DFT results

rev-vdW-DF2 predicts that monoclinic MoReSe4 (space group Cm) (-1.2% uniaxial deformation along [100]) has a lattice parameter along the a axis of 13.07 Å, a lattice parameter b of 3.261 Å, a c-axis length of 5.735 Å, a calculated density of 8.213 g cm⁻³, a ⟨dNN⟩ of 2.522 Å and a minimum first-shell distance around Re of 2.500 Å.
Measurements on unstrained Sb2Te3 (tetradymite, R-3m) find a = 4.25, c = 30.3 Å (298 K) and a density of 6.44 g/cm³. PBE+D3(BJ) predicts that rhombohedral antimony tritelluride (space group R-3m) ((0001)-plane biaxial strain: -1%) has a lattice parameter along the a axis of 4.231 Å, a c-axis length of 30.13 Å, a calculated density of 6.677 g cm⁻³, a ⟨dNN⟩ of 3.025 Å, a minimum first-shell distance around Te of 2.996 Å and a distance from tellurium to the furthest atom in its first coordination sphere of 3.142 Å.
PBE gives tetragonal MnFeSn4 (space group I422) a lattice parameter along the a axis of 6.607 Å, a c-axis length of 5.383 Å, a calculated density of 8.276 g cm⁻³ and a ⟨dNN⟩ of 2.774 Å.
When Cu2PbO2 (C2/c) is measured, a = 8.223, b = 8.289, c = 6.015 Å (diffraction, on the paper's own axes). PBE predicts that monoclinic Cu2PbO2 (space group C2/c) has a lattice parameter along the a axis of 8.268 Å, a lattice parameter b of 8.461 Å, a c-axis length of 6.103 Å, a calculated density of 7.709 g cm⁻³, a ⟨dNN⟩ of 1.955 Å and a conventional unit cell angle β of 132.3 degrees.
When PbSnF4 (P4/nmm) is measured, a = 4.226, c = 11.441 Å (tetragonal, 300 K, neutron diffraction) and the density is 6.57 g/cm³ (tetragonal, X-ray density). rev-vdW-DF2 predicts that alpha-lead tetrafluorostannate has a lattice parameter along the a axis of 4.369 Å, a c-axis length of 10.19 Å, a calculated density of 6.864 g cm⁻³ and a ⟨dNN⟩ of 2.300 Å.
rVV10 predicts that rhombohedral Au2Bi2PNCl2 (space group R3m) (under 1.5 GPa pressure) has a lattice parameter along the a axis of 3.956 Å, a c-axis length of 42.55 Å, a calculated density of 8.013 g cm⁻³, a ⟨dNN⟩ of 2.503 Å, a minimum first-shell distance around Au of 2.286 Å and a distance from gold to the furthest atom in its first coordination sphere of 2.460 Å.
PBEsol predicts that Sr3Ca3Au2ZnHg (space group Amm2) (+1.2% biaxial strain in the (001) plane) has a lattice parameter along the a axis of 4.398 Å, a lattice parameter b of 11.89 Å, a c-axis length of 11.60 Å, a calculated density of 5.709 g cm⁻³, a ⟨dNN⟩ of 3.138 Å and a minimum first-shell distance around Au of 3.013 Å.
PBEsol predicts that trigonal Ti4In2CO (space group P-3m1) ((0001)-plane biaxial strain: -0.5%) has a lattice parameter along the a axis of 3.076 Å, a c-axis length of 13.91 Å, a calculated density of 6.541 g cm⁻³, a ⟨dNN⟩ of 2.307 Å, a minimum first-shell distance around O of 2.099 Å and a distance from oxygen to the furthest atom in its first coordination sphere of 2.099 Å.
PBEsol predicts that BaEuNi4P4 (space group C2/m) (+1.2% biaxial strain in the (100) plane) has a lattice parameter along the a axis of 11.48 Å, a lattice parameter b of 3.909 Å, a c-axis length of 7.839 Å, a calculated density of 6.501 g cm⁻³, a ⟨dNN⟩ of 2.406 Å and a minimum first-shell distance around P of 2.195 Å.
PBE gives hexagonal GeSiO4 (space group P63) ((0001)-plane biaxial strain: -0.5%) a lattice parameter along the a axis of 5.105 Å, a c-axis length of 8.964 Å, a calculated density of 2.704 g cm⁻³, a ⟨dNN⟩ of 1.645 Å, a minimum first-shell distance around Si of 1.615 Å and a distance from silicon to the furthest atom in its first coordination sphere of 1.635 Å.
PBEsol predicts that monoclinic HfTiV2O8 (space group Pm) ((010)-plane biaxial strain: +1.6%) has a lattice parameter along the a axis of 6.117 Å, a lattice parameter b of 3.736 Å, a c-axis length of 9.063 Å, a calculated density of 3.658 g cm⁻³, a ⟨dNN⟩ of 1.831 Å and a minimum first-shell distance around O of 1.715 Å.
PBE gives trigonal lanthanum lutetium oxide (space group P3m1) (-1.6% uniaxial deformation along [0001]) a lattice parameter along the a axis of 3.778 Å, a c-axis length of 5.900 Å, a calculated density of 8.239 g cm⁻³, a distance from oxygen to the furthest atom in its first coordination sphere of 3.103 Å and a strain averaged over the two transverse directions of 0.372 %.
PBEsol gives orthorhombic WRe (space group Cmmm) a lattice parameter along the a axis of 3.115 Å, a lattice parameter b of 4.435 Å, a c-axis length of 4.395 Å, a calculated density of 20.24 g cm⁻³, a ⟨dNN⟩ of 2.694 Å and a minimum first-shell distance around W of 2.694 Å.
PBEsol gives monoclinic GeSi2O6 (space group C2) a lattice parameter along the a axis of 8.666 Å, a lattice parameter b of 4.931 Å, a c-axis length of 5.511 Å, a calculated density of 3.170 g cm⁻³, a ⟨dNN⟩ of 1.639 Å and a conventional unit cell angle β of 90.65 degrees.
PBEsol predicts that rhombohedral GeSi3 (space group R3m) has a lattice parameter along the a axis of 3.881 Å, a c-axis length of 75.98 Å, a calculated density of 3.154 g cm⁻³, a ⟨dNN⟩ of 2.361 Å, a minimum first-shell distance around Si of 2.344 Å and a distance from silicon to the furthest atom in its first coordination sphere of 2.403 Å.
r²SCAN gives monoclinic Pt4Pd3NiSi8 (space group Pm) a lattice parameter along the a axis of 5.994 Å, a lattice parameter b of 3.518 Å, a c-axis length of 11.08 Å, a calculated density of 9.829 g cm⁻³, a ⟨dNN⟩ of 2.403 Å and a conventional unit cell angle β of 90.06 degrees.
As measured, Sr3V2O7 (I4/mmm) has a = 3.839, c = 20.262 Å (single crystal, single-crystal diffraction). PBEsol gives Ruddlesden–Popper Sr3V2O7 a lattice parameter along the a axis of 3.795 Å, a c-axis length of 20.19 Å, a calculated density of 5.444 g cm⁻³ and a ⟨dNN⟩ of 2.073 Å.
PBEsol gives rhombohedral InGaPSb (space group R3m) (-1.5% uniaxial deformation along [11-20]) a lattice parameter along the a axis of 4.218 Å, a c-axis length of 21.19 Å, a calculated density of 5.204 g cm⁻³, a ⟨dNN⟩ of 2.543 Å, a minimum first-shell distance around Ga of 2.496 Å and a distance from gallium to the furthest atom in its first coordination sphere of 2.649 Å.
PBE+D3(BJ) gives In3GaSe4 (space group P3m1) (-2% uniaxial strain along [1-100]) a lattice parameter along the a axis of 3.910 Å, a c-axis length of 16.66 Å, a calculated density of 5.426 g cm⁻³, a ⟨dNN⟩ of 2.604 Å, a minimum first-shell distance around Ga of 2.516 Å and a distance from gallium to the furthest atom in its first coordination sphere of 2.625 Å.
PBE+U gives triclinic Y4Mn9O17 (space group P1) a lattice parameter along the a axis of 6.186 Å, a lattice parameter b of 6.230 Å and a c-axis length of 11.33 Å.
PBE predicts that cubic V6AlSb (space group Pm-3) ((111)-plane biaxial strain: +1.5%) has a lattice parameter along the a axis of 4.893 Å, a calculated density of 6.446 g cm⁻³, a ⟨dNN⟩ of 2.440 Å, a minimum first-shell distance around Al of 2.703 Å, a distance from aluminum to the furthest atom in its first coordination sphere of 2.723 Å and a strain along the (111) plane normal of -2.087 %.
Experimentally, unstrained BaAl2B2O7 (R32) has a = 5.001, c = 24.378 Å. PBEsol gives rhombohedral BaAl2B2O7 (space group R32) ((0001)-plane biaxial strain: +3%) a lattice parameter along the a axis of 5.167 Å, a c-axis length of 23.75 Å, a calculated density of 2.947 g cm⁻³, a ⟨dNN⟩ of 1.580 Å, a minimum first-shell distance around O of 1.384 Å and a distance from oxygen to the furthest atom in its first coordination sphere of 1.686 Å.
Experimentally, unstrained WSe2 (P63/mmc) has a = 3.28 Å. Experimentally, unstrained WSe2 (hexagonal, P63/mmc) has a density of 9 g/cm³. PBE+D3(BJ) gives 2H-tungsten(IV) selenide ((0001)-plane biaxial strain: +1.5%) a lattice parameter along the a axis of 3.330 Å, a c-axis length of 12.72 Å, a calculated density of 9.296 g cm⁻³, a ⟨dNN⟩ of 2.545 Å, a minimum first-shell distance around Se of 2.545 Å and a distance from selenium to the furthest atom in its first coordination sphere of 2.545 Å.
PBEsol predicts that Fe2PtPdNi4 (space group Amm2) (-0.5% uniaxial strain along [001]) has a lattice parameter along the a axis of 3.618 Å, a lattice parameter b of 7.234 Å, a c-axis length of 7.258 Å, a calculated density of 11.33 g cm⁻³, a ⟨dNN⟩ of 2.477 Å and a minimum first-shell distance around Fe of 2.456 Å.